Crystal  Symmetry  System  Method  Remark  Result  expt.
lanthanum stannate  Fd-3m  silicon-for-tin substitution, 1 out of 8  GW (G0W0@r2SCAN)  -  calculated largest E<sub>g</sub> near the Fermi energy 4.669 eV; calculated energy gap between occupied and unoccupied states 4.669 eV  undoped La2Sn2O7 (pyrochlore, Fd-3m): band gap = 4.5 eV
NaLiY2F8  Cmcm  neutral Li interstitial, 24-atom cell  DFT-HSE06  doubtful: two programs disagree under PBEsol  calculated largest E<sub>g</sub> near the Fermi energy 7.197 eV; calculated energy gap between occupied and unoccupied states 1.328 eV; total magnetization of the cell 1 Bohr magnetons  -
ordered Bi<sub>2</sub>S<sub>0.5</sub>Te<sub>2.5</sub>  P1  -  r2SCAN+D3(BJ)  -  calculated largest E<sub>g</sub> near the Fermi energy 0.765 eV; calculated energy gap between occupied and unoccupied states 0.765 eV  -
VRb<sub>2</sub>As<sub>2</sub>  Ibam  -  DFT-HSE06  -  calculated largest E<sub>g</sub> near the Fermi energy 0.751 eV; calculated energy gap between occupied and unoccupied states 0.751 eV; maximum site-projected spin moment 1.759 Bohr magnetons  -
NbTaO<sub>5</sub>  C2  neutral missing oxygen atom (site 1 of 6), cell size N<sub>atoms</sub> = 28  GW (G0W0@r2SCAN)  -  calculated largest E<sub>g</sub> near the Fermi energy 2.419 eV; calculated energy gap between occupied and unoccupied states 1.380 eV  -
V<sub>2</sub>SrBa<sub>2</sub>O<sub>8</sub>  R-3m  neutral missing oxygen atom (2-fold site), cell size N<sub>atoms</sub> = 26  r2SCAN0  doubtful: the cell's symmetry or starting geometry may have kept it from a lower structure  calculated largest E<sub>g</sub> near the Fermi energy 3.234 eV; calculated energy gap between occupied and unoccupied states 3.234 eV  -
ordered Mg<sub>0.5</sub>Cd<sub>0.5</sub>Se<sub>0.625</sub>Te<sub>0.375</sub>  Pm  sodium-for-magnesium substitution (site 2 of 4), 1 out of 8  DFT-r2SCAN  -  calculated largest E<sub>g</sub> near the Fermi energy 1.532 eV; calculated energy gap between occupied and unoccupied states 0.000 eV  -
barium hexafluorostannate  Fm-3m  neutral copper in an interstitial position, cell size N<sub>atoms</sub> = 32  optB86b-vdW  -  calculated largest E<sub>g</sub> near the Fermi energy 0.871 eV; calculated energy gap between occupied and unoccupied states 0.595 eV  -
Bi<sub>2</sub>SrO<sub>4</sub>  C2/m  sodium-for-strontium substitution, 1 out of 4  HSE06+D3(BJ)  -  calculated largest E<sub>g</sub> near the Fermi energy 2.569 eV; calculated energy gap between occupied and unoccupied states 1.012 eV; total magnetization of the cell 1 Bohr magnetons; maximum site-projected spin moment 0.513 Bohr magnetons  -
Cd<sub>9</sub>Se<sub>3</sub>Te<sub>5</sub>S  P31m  dopants on nearby sites  B1WC  -  calculated largest E<sub>g</sub> near the Fermi energy 1.059 eV; calculated energy gap between occupied and unoccupied states 1.059 eV  -
In2Sb2S3Te3  R3m  -  TM  -  calculated largest E<sub>g</sub> near the Fermi energy 0.371 eV; calculated energy gap between occupied and unoccupied states 0.371 eV  -
InGaBAs3  Imm2  -  mBEEF  -  calculated largest E<sub>g</sub> near the Fermi energy 0.372 eV; calculated energy gap between occupied and unoccupied states 0.372 eV  -
zinc tin trioxide  R32  neutral zinc interstitial, cell size N<sub>atoms</sub> = 40  DFT-r2SCAN  -  calculated largest E<sub>g</sub> near the Fermi energy 1.628 eV; calculated energy gap between occupied and unoccupied states 0.000 eV  undoped ZnSnO3 (R-3): optical gap = 3.7 eV (at an unstated temperature, by optical absorption)
K2Mg2AsBi  P4mm  -  DD-r2SCANH  -  calculated largest E<sub>g</sub> near the Fermi energy 1.685 eV; calculated energy gap between occupied and unoccupied states 1.685 eV  -
GeSi13  R3  -  GFN1-xTB (tight binding)  -  calculated largest E<sub>g</sub> near the Fermi energy 0.393 eV; calculated energy gap between occupied and unoccupied states 0.393 eV  -
ordered MgSe<sub>0.5</sub>Te<sub>0.5</sub>  P4/mmm  -  DFT-HSE06  -  calculated largest E<sub>g</sub> near the Fermi energy 1.407 eV; calculated energy gap between occupied and unoccupied states 1.407 eV  -
KAgF6  R-3m  Au substituting for Ag, 1 in 4  DFT-r2SCAN  -  calculated largest E<sub>g</sub> near the Fermi energy 1.470 eV; calculated energy gap between occupied and unoccupied states 1.470 eV  -
Zr<sub>3</sub>Ge<sub>3</sub>N<sub>8</sub>  Imm2  neutral missing germanium atom (5-fold site), cell size N<sub>atoms</sub> = 28  DFT-HSE06  -  calculated largest E<sub>g</sub> near the Fermi energy 2.090 eV; calculated energy gap between occupied and unoccupied states 2.090 eV  -
PtSnO<sub>4</sub>  I4<sub>1</sub>md  sulfur-for-oxygen substitution (next to 1 Pt and 2 Sn), 1 out of 16  DFT (LDA)  -  calculated largest E<sub>g</sub> near the Fermi energy 0.494 eV; calculated energy gap between occupied and unoccupied states 0.494 eV  -
aluminium nitride  Fm-3m  -  DFT-HSE06  -  calculated largest E<sub>g</sub> near the Fermi energy 6.127 eV; calculated energy gap between occupied and unoccupied states 6.127 eV  AlN (phase not stated): band gap = 5.9 eV (298 K, listed as indirect)
Ba3PbSn2O9  P-3m1  neutral Sn vacancy, 30-atom cell  DFT-r2SCAN  -  calculated largest E<sub>g</sub> near the Fermi energy 1.268 eV; calculated energy gap between occupied and unoccupied states 0.000 eV  -
yttrium orthoscandate  R3  titanium-for-scandium substitution (site 2 of 2), 1 out of 8  PBE0  doubtful  calculated largest E<sub>g</sub> near the Fermi energy 3.490 eV  YScO3 (amorphous): band gap = 6.0 eV (film)
reidite (zirconium(IV) silicate)  -  chromium-for-zirconium substitution, 1 out of 8  DFT-HSE06  doubtful  calculated largest E<sub>g</sub> near the Fermi energy 1.435 eV  undoped ZrSiO4 (phase not stated): band gap = 6.5 eV (approximate)
CdZn5SeTe5  P3m1  neutral O interstitial, 48-atom cell  MN12-SX  -  calculated largest E<sub>g</sub> near the Fermi energy 1.825 eV; calculated energy gap between occupied and unoccupied states 1.825 eV  -